| Compound | Symmetry | System | observed | Functional | Volume [Å³ per atom] |
|---|---|---|---|---|---|
| Ba2SiTe4 | P21/m | - | - | r2SCAN | 38 |
| K₃La(O₂)₃ | #194 | spin-unpolarized | - | r2SCAN | 22 |
| NiPd₂Cl₆ | #12 | - | - | r2SCAN+U | 23 |
| KBrF₄ | #123 | - | KBrF4 (I4/mcm): volume 17.63 Å³/atom (diffraction) | PBE0 | 20 |
| TiFe₃ | #225 | - | - | r2SCAN | 12 |
| TlAuS₂ | #127 | - | - | r2SCAN+rVV10 | 24 |
| Sr2HgS3 | C2/m | - | - | r2SCAN | 28 |
| Ba₂SiO₄ | #44 | - | Ba2SiO4 (Pnma): volume 15.84 Å³/atom (diffraction) | HSE06 | 20 |
| LiSrScF₆ | #163 | - | - | r2SCAN | 14 |
| Rb₂CoPdCl₆ | #164 | - | - | r2SCAN+U+rVV10 | 24 |
| TiSnS₃ | #11 | - | - | r2SCAN+rVV10 | 24 |
| Cr(SeO₄)F | #85 | - | - | r2SCAN+U | 11 |
| ScThN₃ | #127 | - | - | r2SCAN | 13 |
| AgBiSn₂Se₄ | #12 | - | - | r2SCAN+rVV10 | 26 |
| LiFeP₂S₆ | #5 | - | - | r2SCAN+rVV10 | 20 |
| La₂CuAuGa₄ | #38 | - | - | r2SCAN | 21 |